Simulation summary

Hf₅Ga₂N₃ (R3̄m), neutral gallium-on-nitrogen antisite defect (site 1 of 2), 40-atom cell, μ_i = μ_i(pure element)
functional: DFT (r2SCAN)
formation energy E_f: 6.57 eV

Fe (P6/mmm)
functional: MEAM (force field)
volume: 11.9 Å3/atom
observed: Fe (Im-3m): volume = 11.77 Å³/atom (300 K, diffraction)

Hf₂Pd₉Bi (P4/mmm), neutral carbon interstitial defect, cell size N_atoms = 24
functional: DFT (r2SCAN)
electronic density of states near the Fermi level (within about 0.4 eV): 0.402 states/eV per atom

SrMg₂InGe (I4mm), neutral magnesium-on-indium antisite defect, cell size N_atoms = 25
functional: DFT-PBEsol
electronic density of states near the Fermi level (within about 0.4 eV): 0.284 states/eV per atom

FeRh₄ (I4/mmm), (001) facet, film thickness 9.2 Å
functional: DFT-PBEsol
remark: not the ground state
γ_surf: 2.95 J m⁻²

In₃GaAlSb₅ (Imm2), neutral vacancy on the antimony sublattice (site 4 of 5), 30-atom cell, μ_i = μ_i(pure element)
functional: DFT-PBEsol
formation energy E_f: 2.30 eV

Pb₂CN₂BrCl (Cm)
functional: Hartree-Fock
remark: doubtful: it includes the strain energy of another functional's geometry
energy of mixing ΔE_mix (reference states: Pb₂CN₂Cl₂ and Pb₂CN₂Br₂, both in space group C2/m): -0.208 meV/atom

LaPtPdGa₂ (P4/nmm), (100) facet, film thickness 8.6 Å
functional: DFT (r2SCAN)
work function: 3.94 eV

Hf₂MnIr (P4/mmm)
functional: DFT-PBEsol
lowest q = 0 optical phonon frequency ν_opt (minus sign if imaginary): 91.19 1/cm

TlIn2N3O6 (C2)
functional: rSCAN
electron effective mass: 0.95 m₀

γ′-Ni3Al (Pm-3m)
functional: DFT (r2SCAN)
electronic density of states near the Fermi level (within about 0.4 eV): 0.610 states/eV per atom
spin polarization near the Fermi level: -51.30 %
largest atomic spin magnetic moment: 0.349 μ_B
observed: ordered moment = 0.075 μB (cubic Cu3Au type (L1_2), for Ni, magnetisation)

ordered Cd₀.₈Zn₀.₂O (R3m), substitutional copper impurity at the zinc site, on 1 of 4 sublattice sites
functional: r2SCAN+rVV10
calculated ε(lowest unoccupied) − ε(highest occupied): 0.000 eV